First-principles data

SevenNet-0 (machine-learned potential) run on CuSbC2O6 in R-3 finished: lowest zone-centre optic mode frequency (negative when imaginary) = 69.15 1/cm
PBEsol run on hexagonal CaAgAs in P63/mmc (remark: without LO-TO splitting) finished: ω_max(Γ) = 230 1/cm
revPBE run on tetragonal Ti2PtZn in P4mm finished: V/N = 16 Å3/atom
PBEsol run on wurtzite indium antimonide in P63mc (remark: doubtful) finished: C44 = 16.49 GPa, Voigt-Reuss-Hill Poisson ratio ν_VRH = 0.309, Vickers hardness (empirical model) = 2.916 GPa, polycrystalline P-wave velocity = 3.489 km/s, polycrystalline shear wave velocity = 1.835 km/s, θD from elastic constants = 188.1 K; vs experiment: InSb (F-43m): microindentation hardness 225 kgf/mm², longitudinal speed of sound 3.8 km/s, transverse speed of sound 1.91 km/s (293 K); InSb (sphalerite, F-43m): Poisson's ratio 0.27; InSb (zincblende, F-43m): Debye temperature 205 K (from elastic constants, referred to 0 K)
GFN1-xTB (tight binding) run on fluorite-type CoSi2 in Fm-3m, +1.5% biaxial strain in the (001) plane, other dimensions held finished: lowest zone-centre optic mode frequency (negative when imaginary) = 272.5 1/cm
rev-vdW-DF2 run on trigonal hafnium ditelluride in P-3m1 finished: near-Fermi-level density of states (DOS, window half-width ≈ 0.2 eV) = 0.190 states/eV per atom, ⟨vF⟩ = 4.022 10⁵ m/s
SevenNet-l3i5+D3(BJ) (machine-learned potential) run on wurtzite CdS in P63mc, +2% biaxial strain in the (10-10) plane, other dimensions held finished: lowest zone-centre optic mode frequency (negative when imaginary) = 39.14 1/cm
PBE run on VO2 in Fm-3m finished: near-Fermi-level density of states (DOS, window half-width ≈ 0.2 eV) = 0.698 states/eV per atom, ⟨vF⟩ = 1.389 10⁵ m/s, spin polarisation of the electronic states near the Fermi level = 100 %, maximum site-projected spin moment = 1.107 μ_B
PBEsol run on MgCo6Si4Ge2 in P3m1, -1% biaxial strain in the (0001) plane finished: unit-cell edge length a = 4.847 angstrom, c = 7.497 angstrom, crystallographic density Dx = 6.918 g/cm^3, nearest-neighbor distance averaged over all atoms = 2.351 angstrom, shortest Ge–X distance (X in the first shell) = 2.364 angstrom, largest Ge–ligand distance in the first coordination shell = 2.546 angstrom
LAK run on yavapaiite-type BaMoP2O8 (remark: doubtful) finished: near-Fermi-level density of states (DOS, window half-width ≈ 0.4 eV) = 0.212 states/eV per atom, spin polarisation of the electronic states near the Fermi level = 100 %
HSE06@PBE run on Mg6S5Se in P3m1 finished: theoretical minimum vertical band gap = 3.716 eV
GLLB-SC run on Pb6SeS5 in C2/m, +1.5% biaxial strain in the (010) plane, other dimensions held finished: electron band mass = 0.20 mₑ
PW91 run on monoclinic Zr2V2WRe in C2/m, +1.5% [010]/[100] shear strain finished: near-Fermi-level density of states (DOS, window half-width ≈ 0.2 eV) = 0.809 states/eV per atom
SevenNet-0 (machine-learned potential) run on rhombohedral cuprous chromite in R-3m (remark: not the ground state) finished: V/N = 12 Å3/atom; vs experiment: volume 10.91 Å³/atom (diffraction)
HSE06@PBE run on orthorhombic LiC in Immm finished: theoretical bandgap energy = 4.7 eV
TPSS run on ScTi3C4 in Cmmm, -3% biaxial strain in the (010) plane finished: near-Fermi-level density of states (DOS, window half-width ≈ 0.2 eV) = 0.246 states/eV per atom